With PBE, we obtain for a sheet of Hf3S5Te an E_vac − E_CBM of 4.9 eV. Calculations on body-centered tetragonal indium with PBE+D3 yield a density of states N(E) averaged over approximately EF ± 0.2 eV of 0.452 states/eV per atom, an average vF of 14.74 10⁵ m/s, a GH of 4.60 GPa, a Young's modulus E in the Hill approximation of 13.27 GPa, an elastic stiffness constant C11 of 47.24 GPa and an elastic stiffness constant C12 of 33.61 GPa. Experiment gives it a shear modulus of 3.73 GPa (face-centred tetragonal), a Young's modulus of 10.8 GPa (face-centred tetragonal), a C11 of 44.5 GPa (single crystal, 293 K) and a C12 of 40 GPa (single crystal). With r2SCAN+SOC, we obtain for LiInTe2 (lithium indium telluride) in R-3m (remark: doubtful) a density of states N(E) averaged over approximately EF ± 0.2 eV of 0.095 states/eV per atom. Calculations on rock-salt GaAs in Fm-3m with GFN1-xTB (tight binding) yield a volume per atom of 20 Å³ per atom. In the lab, GaAs (F-43m) shows a volume of 22.59 Å³/atom (diffraction). With PBE, we obtain for the Ni-Cu-Sn compound Ni3Cu3Sn2 in R-3m a ΔEf of -0.1 eV/atom. With PBEsol, we obtain for CuAlTe2 (copper aluminum ditelluride) in P3m1 (under 4 GPa pressure) a volume per atom of 25 Å³ per atom. With PBEsol, we obtain for Sb2WO6 in Aea2 a volume per atom of 14 Å³ per atom. Experiment gives Sb2WO6 (P-1) a volume of 14.04 Å³/atom (295 K, diffraction). With PBE, we obtain for ordered Si0.5Sn0.5 in R-3m (ε_biax = +1% in the (11-20) plane) a lowest q = 0 optical phonon frequency ν_opt (minus sign if imaginary) of 54.31 cm-1.